Simulation summary

rev-vdW-DF2 run on CdI2-type platinum(IV) selenide finished: DOS near E_F (about ±0.2 eV) = 0.248 states/eV per atom
PBE+D3 run on trigonal CdZn5S5Se [P3m1], biaxial ε_∥ = +2%, (11-20) plane finished: strain energy per atom = 6.310 meV per atom, average in-plane stress (σ_xx + σ_yy)/2 (tensile > 0) = 2.445 GPa
PBEsol run on tetragonal LiAgSe [P4/nmm] finished: atomic volume = 17.3 A^3/atom
MACE-MPA-0 (machine-learned potential) run on CsCl-type ruthenium monoaluminide, +2.4% equibiaxial strain in (001), other strain components zero finished: wavenumber of the lowest-lying optical phonon at the Brillouin zone centre (negative if imaginary) = 253.3 cm-1
SevenNet-l3i5 (machine-learned potential) run on tetragonal SiZrO4 [I-4m2], biaxial ε_∥ = -1.2%, (001) plane (remark: without LO-TO splitting) finished: top zone-centre optical mode = 779 cm-1 [expt.: unstrained SiZrO4 (zircon, tetragonal, I41/amd): highest zone-centre phonon = 1008 cm⁻¹ (Raman spectroscopy)]
PBEsol run on cubic trihafnium tetranitride finished: theoretical density = 13.48 g/cm3, average distance from each atom to its closest neighbor = 2.202 angstrom, a-axis lattice constant = 6.631 angstrom, mean Hf-site bond distance (CN = 8) = 2.298 angstrom [expt.: density = 13.06 g/cm³ (cubic (c-Hf3N4)), a = 6.702 Å (powder)]
PBE+U run on trigonal NaFeS2O8 [P-3m1] finished: ΔH_f = -1.92 eV/atom
PBE run on tetragonal Ba2ZrTaO6 [P4/mmm], uniaxial [100] strain of -1% finished: cell length c = 8.393 angstrom, theoretical density = 7.363 g/cm3, average distance from each atom to its closest neighbor = 2.236 angstrom, minimum first-shell coordination distance d_min of O = 2.036 angstrom, longest O bond length in the first coordination shell = 2.161 angstrom, average transverse strain = 0.230 %
PBEsol run on CoNiSi4 [P4/mmm], +1.5% uniaxial strain along [100] finished: DOS near E_F (about ±0.2 eV) = 0.193 states/eV per atom
LDA run on MoSSe [Cm] finished: calculated E_g^dir = 1.129 eV
GW (G₀W₀@PBE) run on rocksalt aluminium nitride finished: calculated E_g^dir = 7.426 eV [expt.: AlN (F-43m): smallest direct gap = 5.93 eV (film, spectroscopic ellipsometry)]
PBEsol run on Mg3ZnO4 [P4/mmm], -1.5% uniaxial strain along [001] finished: calculated E_g^dir = 3.615 eV
r2SCAN run on monoclinic ordered Ge0.125Si0.875 [Pm], at the lattice parameters of PbSi7 finished: bulk modulus B_0 = 65 GPa
SCAN run on LaSbFe2O6 [R32] finished: magnetic moment = 0.89 μB per atom
SevenNet-l3i5 (machine-learned potential) run on trigonal SrCdZnAs2 [P3m1], biaxial ε_∥ = +2%, (0001) plane finished: wavenumber of the lowest-lying optical phonon at the Brillouin zone centre (negative if imaginary) = 58.74 cm-1
HSE06 run on W2Se3Te, sheet, -2% biaxial strain in its plane (remark: doubtful) finished: conduction band minimum below the vacuum level = 3.56 eV
PET-MAD-S 1.6 (machine-learned potential) run on hexagonal LuPdIn [P-62m], biaxial ε_∥ = -1%, (0001) plane finished: strain energy per atom = 1.021 meV per atom, average in-plane stress (σ_xx + σ_yy)/2 (tensile > 0) = -0.783 GPa
B3LYP run on Cd3ZnTe2Se2 [Cmm2], +0.75% uniaxial strain along [010] finished: calculated energy band gap = 1.88 eV
r2SCAN run on trigonal Mg2Mn2Ta2O9 [P-3c1] finished: magnetic moment = 0.00 μB per atom
PBEsol run on rhombohedral Ca3BN2Br3 [R32], biaxial ε_∥ = +2%, (0001) plane finished: atomic volume = 24.7 A^3/atom
LDA run on rhombohedral BiSbSTe2 [R3m] (remark: without LO-TO splitting) finished: top zone-centre optical mode = 206 cm-1
PBE+D3 run on hexagonal GaTe [P63/mmc] finished: atomic volume = 31.1 A^3/atom [expt.: GaTe (C2/m): volume = 29.94 Å³/atom (diffraction)]
PBE run on tetragonal LiVF4 [I41md] finished: maximum local spin moment = 1.830 Bohr magnetons
r2SCAN run on ZrMo2O8, sheet, +2% biaxial strain in its plane finished: valence band maximum below the vacuum level = 9.12 eV
rSCAN run on monoclinic Al2GaP3 [Cc] (remark: doubtful: it includes the strain energy of another functional's geometry) finished: ΔH_f = -0.69 eV/atom
r2SCAN run on Sr2HfTiO6 [Pmm2] finished: longest Ti bond length in the first coordination shell = 2.201 angstrom
PET-OMAD-S (machine-learned potential) run on orthorhombic ordered In0.5Ga0.5S [Pmn21] (remark: without LO-TO splitting) finished: top zone-centre optical mode = 355 cm-1
optB86b-vdW run on hexagonal ordered Co2Ge0.5Si0.5 [P-6m2] (remark: doubtful: it includes the strain energy of another functional's geometry) finished: ΔH_f = -0.24 eV/atom
RPBE run on hafnium(IV) telluride, two-dimensional crystal finished: WF = 4.69 eV
MACE-MPA-0 (machine-learned potential) run on orthorhombic In2TeN [Imma] finished: ΔH_f = 0.25 eV/atom
PBE run on NaLiTa2S6 [R3] finished: theoretical density = 4.702 g/cm3, average distance from each atom to its closest neighbor = 2.397 angstrom, a-axis lattice constant = 6.511 angstrom, cell length c = 16.86 angstrom, average distance from the S site to the atoms in its nearest-neighbour shell = 2.556 angstrom
HSE06@PBE run on PbHfO3 [I4/m] finished: calculated E_g^dir = 3.395 eV [expt.: PbHfO3 (perovskite, Pbam): band gap = 3.4 eV (optical measurement)]